DFT results

We ran r2SCAN on orthorhombic ZnSb (Pbca) (+2% uniaxial strain along [100], other dimensions held) and found that its calculated band gap is 0.36 eV. As measured, unstrained ZnSb (orthorhombic, Pbca) has a band gap of 0.5 eV (indirect).

When NbTi3N4 (No. 65) (constrained to the Zr3NbN4 lattice) is calculated with optB88-vdW, the density of states within about 0.2 eV of the Fermi level is 0.557 states/eV per atom.

When a sheet of HfSSe is calculated with LDA, the calculated smallest direct gap is 0.641 eV.

When CaLi2Si (No. 221) is calculated with PBEsol, the density of states within about 0.4 eV of the Fermi level is 0.451 states/eV per atom.

We ran PBEsol on ReVTa (No. 74) ([001] axis strained uniaxially by +1%) and found that its volume is 15.4 Å³ per atom.

When GaAlN2 (No. 166) (constrained to the ScGaN2 lattice) is calculated with PBEsol (remark: without LO-TO splitting), the highest zone-center phonon frequency is 554 cm⁻¹.

We ran PBEsol on Hf2SiGe (No. 12) and found that its density of states within about 0.2 eV of the Fermi level is 0.425 states/eV per atom and its mean Fermi velocity is 4.872 10⁵ m/s.

When α-quartz SiO2 (No. 154) (1.5 GPa) is calculated with PBEsol, the lowest optical phonon at the zone centre (negative if imaginary) is 129.2 cm⁻¹, the mean electronic relative permittivity is 2.541, the long-wavelength refractive index (mean over directions) is 1.594 and the birefringence (extraordinary less ordinary index) is 0.011. Experimentally, SiO2 (quartz, P3121) at ambient pressure has a refractive index of 1.553 (at 589.3 nm, 293 K) and a size of the birefringence of 0.009 (amethyst quartz). Experimentally, SiO2 (α-quartz, P3121) at ambient pressure has an electronic permittivity of 2.4.

We ran PBEsol on AgAlAs2P2 (C2) (at 1.5 GPa) (remark: doubtful) and found that its mean electronic relative permittivity is 15.67 and its long-wavelength refractive index (mean over directions) is 3.959.

When PbAu2PSb (No. 38) is calculated with SevenNet-0 (machine-learned potential), the formation energy is -0.01 eV per atom.

When orthorhombic TiBaO3 ([001] axis strained uniaxially by -0.75%) is calculated with LDA, the volume is 12.3 Å³ per atom. When unstrained TiBaO3 (Amm2) is measured, the volume is 12.87 Å³/atom (diffraction).

We ran PBE on ZrHfC2 (No. 123) and found that its elastic constant C33 is 485.0 GPa, its elastic constant C44 is 161.4 GPa, its Drude plasma energy (mean over directions) is 3.178 eV, its Drude plasma energy (in the basal plane) is 3.148 eV, its Drude plasma energy (along c) is 3.237 eV and its resistivity times mean free path, ρλ (mean over directions) is 30.77 10⁻¹⁶ Ω m².

We ran LDA on cubic GeTe (Fm-3m) and found that its volume is 26.0 Å³ per atom. Measurements on GeTe (Fm-3m) find a volume of 27.27 Å³/atom (diffraction).

We ran PBEsol on Sn8AgAu (No. 21) (biaxially strained by +1.5% in the (001) plane, cell otherwise fixed) (remark: doubtful) and found that its density of states within about 0.2 eV of the Fermi level is 0.487 states/eV per atom and its energy relative to the unstrained cell is 4.655 meV/atom.

When a sheet of SnGeBi4Te8 (uniaxial strain εyy = +1.5%, y in-plane and ⊥ shortest lattice vector) is calculated with PBE, the transverse strain in the plane is -0.337 %.

When As3SbSeTe5 (No. 8) is calculated with PBEsol, the formation energy is -0.05 eV per atom.